DFT results

formula & symmetry & functional & remark & computed band gap [eV] & measured \\
\hline
diopside (MgCaSi$_{2}$O$_{6}$) & C2/c & DFT-PBE & - & 5.0 & - \\
Li3ScCl6 & C2/m & hybrid DFT (HSE06) & - & 5.4 & - \\
ordered CaZr$_{0.875}$Ti$_{0.125}$F$_{6}$ & Fm$\bar{3}$m & PBE0 & - & 8.1 & - \\
VMnK$_{2}$F$_{6}$ & Fm$\bar{3}$m & hybrid DFT (HSE06) & - & 3.2 & - \\
rock-salt CaO & Fm$\bar{3}$m & an optimally tuned hybrid & - & 6.4 & band gap 6.9 eV (rocksalt) \\
Mn$_{2}$BaSiP & P4/mmm & DFT (r2SCAN) & - & 0.0 & - \\
TaKO$_{3}$ & Pm$\bar{3}$m & an optimally tuned hybrid with spin-orbit coupling & - & 4.0 & band gap 3.6 eV (powder, diffuse reflectance absorption spectroscopy) \\
NaLaHgF6 & P3 & r²SCAN+rVV10 & - & 4.0 & - \\
body-centered tetragonal Li$_{3}$BN$_{2}$ & - & r²SCANh & - & 4.5 & - \\
CuLaO$_{3}$ & Im$\bar{3}$ & DFT (r2SCAN) & - & 0.3 & - \\
LuLa$_{3}$O$_{4}$Cl$_{4}$ & I4mm & hybrid DFT (HSE06) & - & 5.9 & - \\
PtRb$_{2}$Cl$_{4}$ & P4/mmm & r²SCAN+rVV10 & - & 2.2 & - \\
BeRbP & P4/nmm & r²SCAN+rVV10 & - & 1.4 & - \\
Re$_{2}$ZnO$_{8}$ & P$\bar{3}$m1 & hybrid DFT (HSE06) & - & 5.5 & - \\
MoSiN2S & P3m1 & hybrid DFT (HSE06) & - & 2.5 & - \\
Ba2NdBiO6 & P21/c & DFT-PBE & 4f levels left out & 1.8 & - \\